Computed values

GeSi₂ (Imma) by PET-OMat-S (machine-learned potential) -> mean atomic volume 21.4 Å³/atom
ScY2N3 (P-3m1) by DFT (PBEsol) -> mean atomic volume 13.3 Å³/atom
palladium disulfide (PdS₂) (Pbca) by PBE+D3(BJ) -> mean atomic volume 18.1 Å³/atom; vs expt.: volume 18.99 Å³/atom (diffraction)
cesium cadmium mercury chloride Cs₂CdHgCl₆ (Fm3̄m) by DFT (PBE) -> mean atomic volume 30.9 Å³/atom
GaAlSb2 (P-4m2), at 1 GPa by DFT (PBE) -> mean atomic volume 29.5 Å³/atom
TaZrN2 (P3m1), at 6 GPa by DFT (PBE) -> mean atomic volume 13.8 Å³/atom
BCaGeP (P4/nmm) by MACE-MPA-0 (machine-learned potential) -> mean atomic volume 18.6 Å³/atom
zirconium tantalum boride ZrTaB₂ (P4/mmm) by r2SCAN meta-GGA -> mean atomic volume 13.2 Å³/atom
molybdenum vanadium sulfide MoVS₄ (P6̄m2), (0001) biaxial strain, ε = +1% by rev-vdW-DF2 -> mean atomic volume 17.7 Å³/atom
HfZrMo₄ intermetallic (F4̄3m), pressure: 5 GPa by DFT (PBE) -> mean atomic volume 17.8 Å³/atom
V2NbMoO8 (Cmmm), +2% biaxial strain in the (100) plane by PET-OMat-S (machine-learned potential) (remark: doubtful: it relaxed to a cell whose proportions differ from the given one's by over 8%) -> mean atomic volume 11.8 Å³/atom
CLi₆Se (P6̄m2) by SCAN -> mean atomic volume 13.2 Å³/atom
Ba2SnTiO6 (Amm2) by MACE-MPA-0 (machine-learned potential) -> mean atomic volume 14.1 Å³/atom
Si5C3Ge2 (I-4m2) by MACE-MPA-0 (machine-learned potential) (remark: doubtful: it relaxed to a cell whose proportions differ from the given one's by over 8%) -> mean atomic volume 14.0 Å³/atom
Ba2LaNbO6 (C2/m), +3% uniaxial strain along [001] by DFT (PBE) -> mean atomic volume 16.7 Å³/atom; vs expt.: unstrained Ba2LaNbO6 (C2/m): volume 16.10 Å³/atom (diffraction)
CdSc2SnO6 (P-6m2), at 9 GPa by r2SCAN meta-GGA -> mean atomic volume 12.4 Å³/atom